Calculated properties

Task: estimate the the study of a defect (r²SCAN, against HSE06's band edges) result for H_i in TiCu3LiTe4 in P-43m, No. 215.
Answer: ΔHf of the defect at EF = E_VBM + Eg/2 in its most favorable growth limit 1.87 eV and ΔE_form(H_i, q = +1) at the VBM 1.21 eV

Task: estimate the r2SCAN result for the (112) surface of Mn2Ni4GaSn in P4/mmm.
Answer: specific surface energy 1.4 J/m2

Q: What does r2SCAN give for Sc5Ge2S3 in I4/mmm, No. 139?
A: The bulk elastic modulus is 92 GPa.

Task: estimate the r2SCAN result for the (100) surface of MgNiIr5CdB2 in P42/mnm.
Answer: specific surface energy 2.1 J/m2

Q: What does r2SCAN give for Ti2Si in P-62m, No. 189?
A: The G-modulus is 89 GPa and the E is 222 GPa.

Q: What does r²SCAN+rVV10 give for SnMgLi2Se4 in Aem2, No. 39?
A: The V/N is 25 Å3/atom.

Q: What does r2SCAN give for AuAsTeO6 in C2, No. 5?
A: The enthalpy of formation is -0.8 eV atom⁻¹.

Q: What does r²SCAN+rVV10 give for H2SiCO in Cmc21, No. 36?
A: The V/N is 10 Å3/atom.

Task: estimate the r²SCAN+rVV10 result for CrAuS2 in R-3m, No. 166 (elements: metals).
Answer: ΔE for the lowest-energy site swap of two unlike atoms 3.89 eV

Task: estimate the the study of a defect (r²SCAN+rVV10, against HSE06's band edges) result for O on N's site in CdZnSn2N4 in I-4.
Answer: ΔHf of the defect at EF = E_VBM + Eg/2 in its most favorable growth limit -0.76 eV

Q: What does r2SCAN give for NiAs-type NbS in P63/mmc?
A: The density ρ is 6.65 g/cm^3, the formation energy with respect to competing phases is 79 meV/atom, the cohesive energy per atom is 5.77 eV atom⁻¹ and the total density of states (TDOS) at EF is 0.68 per eV per atom.

Task: estimate the evGW0 result for NiAs-type BaO.
Answer: calculated band gap 4.3 eV
Experimentally, BaO (Fm-3m) has a band gap of 3.95 eV.

Q: What does r²SCAN+rVV10 give for Ra4GeTe2 in I-42d?
A: The density ρ is 6.81 g/cm^3, the formation energy with respect to competing phases is 20 meV/atom and the cohesive energy per atom is 3.59 eV atom⁻¹.

Q: What does r2SCAN give for Na2Sr4O10 in C2/c, No. 15?
A: The G-modulus is 24 GPa and the E is 64 GPa.

Task: estimate the HSE06 result for Ca17CuMo5ReO36 in P1.
Answer: calculated band gap 2.1 eV

Task: estimate the r2SCAN result for HfBaSi3O9 in P-6c2, No. 188.
Answer: V/N 14 Å3/atom
Measurements on it find a volume of 14.20 Å³/atom (diffraction).

Q: What does r²SCAN+rVV10 give for Mg6Th4SrK2P6N4S in I4/mmm, No. 139?
A: The net spin moment is 0.0 Bohr magnetons per atom.

Q: What does r2SCAN give for AlSbSiO6 in P42nm, No. 102?
A: The G-modulus is 159 GPa and the E is 394 GPa.

Task: estimate the HSE06 result for AlSiCN in P3m1.
Answer: calculated smallest direct band-gap energy Eg,dir 2.77 eV

Q: What does the Wannier-Mott model (on r²SCAN's masses and permittivity) give for Al2InAs3 in Cc, No. 9 (remark: by the Wannier-Mott model)?
A: The calculated binding energy of the exciton associated with the optical gap is 0.01 eV.

Task: estimate the r²SCAN+rVV10 result for PdAg2 in I4/mmm.
Answer: net spin moment 0.0 Bohr magnetons per atom

Q: What does r²SCAN+U give for V3Pb5O13 in P-1, No. 2?
A: The net spin moment is 0.0 Bohr magnetons per atom.

Task: estimate the r²SCAN+D4 result for Ga6Sb5Se6 in P2, No. 3.
Answer: net spin moment 0.0 Bohr magnetons per atom

Q: What does HSEsol give for Ca2CdInOHS4 in P-3m1, No. 164?
A: The enthalpy of formation is -1.5 eV atom⁻¹.